Y<sub>2</sub>ScSi<sub>2</sub> (Immm, orthorhombic) / r²SCAN / enthalpy of formation: -0.78 eV/atom
Hf3GaB3Bi2 (P321) / GGA-PBEsol / enthalpy of formation: -0.59 eV/atom
Be12Hf13Te12 (Pmmn) / r2SCAN+rVV10 / enthalpy of formation: -0.60 eV/atom
Pd<sub>19</sub>Ga<sub>2</sub>Te<sub>30</sub>Br<sub>6</sub> (P-1, triclinic) / r2SCAN+rVV10 / enthalpy of formation: -0.40 eV/atom
Li4CdGe2TeSe6 (Cc) / r²SCAN / enthalpy of formation: -0.87 eV/atom
Cu(HSO<sub>4</sub>)<sub>2</sub> (cupric bisulfate) (P2<sub>1</sub>/c, monoclinic) / GGA-PBEsol / enthalpy of formation: -1.17 eV/atom
Zr<sub>3</sub>Co (Pnma, orthorhombic) / BEEF-vdW / enthalpy of formation: -0.17 eV/atom
Ge<sub>15</sub>Si<sub>8</sub> (Pm-3n, cubic) / r2SCAN+rVV10 / enthalpy of formation: 0.09 eV/atom
LiMgN (Pnma) / optB86b-vdW / enthalpy of formation: -0.77 eV/atom
Ba<sub>5</sub>Nb<sub>2</sub>O<sub>9</sub>(O<sub>2</sub>) (C2/c, monoclinic) / r²SCAN / enthalpy of formation: -2.97 eV/atom
ordered CdSnSb<sub>1.5</sub>As<sub>0.5</sub> (C2, monoclinic) / r2SCAN+rVV10 / enthalpy of formation: -0.08 eV/atom
BeInGeN3 (Cc) / r²SCAN / enthalpy of formation: -0.48 eV/atom
BaRh3O6 (Cmcm) / r²SCAN / enthalpy of formation: -1.42 eV/atom
TiFeGe (Pnma, orthorhombic), nonmagnetic calculation / r²SCAN / enthalpy of formation: -0.38 eV/atom
TaTeSe (P-3m1, trigonal) / GGA-PBEsol / enthalpy of formation: -0.57 eV/atom
Dy<sub>2</sub>ScAlO<sub>6</sub> (P2<sub>1</sub>/c, monoclinic) / r²SCAN / enthalpy of formation: -3.76 eV/atom
CsLaTa<sub>2</sub>O<sub>7</sub> (Pmc2<sub>1</sub>, orthorhombic) / r²SCAN / enthalpy of formation: -3.22 eV/atom
Zr<sub>6</sub>TlAl<sub>6</sub>C<sub>9</sub>Sb<sub>2</sub> (P-3m1, trigonal) / r²SCAN / enthalpy of formation: -0.60 eV/atom
NaLa<sub>2</sub>Pt<sub>3</sub>As<sub>3</sub> (R-3c, rhombohedral) / r²SCAN / enthalpy of formation: -1.15 eV/atom
MgIrSn (Fddd, orthorhombic) / r²SCAN / enthalpy of formation: -0.36 eV/atom
Ti2Al5Ge (P-4m2) / r²SCAN / enthalpy of formation: -0.42 eV/atom
KMgH<sub>2</sub>(BH<sub>4</sub>) (Cmcm, orthorhombic) / r²SCAN / enthalpy of formation: -0.32 eV/atom
ZnB₂O₄ (I4̄, tetragonal), ISPIN = 1 / r2SCAN+U / enthalpy of formation: -2.40 eV/atom
MnTa<sub>2</sub>O<sub>6</sub> (manganese(II) tantalate) (P4<sub>2</sub>/mnm, tetragonal) / PBE0 / enthalpy of formation: -2.79 eV/atom
Cs<sub>6</sub>RbSiAs<sub>7</sub>S<sub>15</sub> (P-1, triclinic) / r2SCAN+rVV10 / enthalpy of formation: -0.79 eV/atom
CsMgVO<sub>4</sub> (Pnma, orthorhombic) / r²SCAN / enthalpy of formation: -2.69 eV/atom
BiNiO<sub>3</sub> (bismuth nickel oxide) (R3c, rhombohedral) / r2SCAN+U / enthalpy of formation: -1.14 eV/atom
GaTeI (Pbca, orthorhombic) / r²SCAN / enthalpy of formation: -0.51 eV/atom
GeS2 (I212121) / r2SCAN+rVV10 / enthalpy of formation: -0.37 eV/atom [measured: GeS2 (P21/c): formation enthalpy -125 kJ/mol (at 298 K, by fluorine bomb calorimetry)]
Na<sub>6</sub>Ca<sub>4</sub>(O<sub>2</sub>)(SO<sub>4</sub>)<sub>6</sub> (P3, trigonal) / r²SCAN / enthalpy of formation: -2.16 eV/atom
Cs3KLi2(PO4)2 (P1) / r²SCAN / enthalpy of formation: -2.42 eV/atom
KZr5Se6 (P-6m2) / GGA-PBEsol / enthalpy of formation: -1.43 eV/atom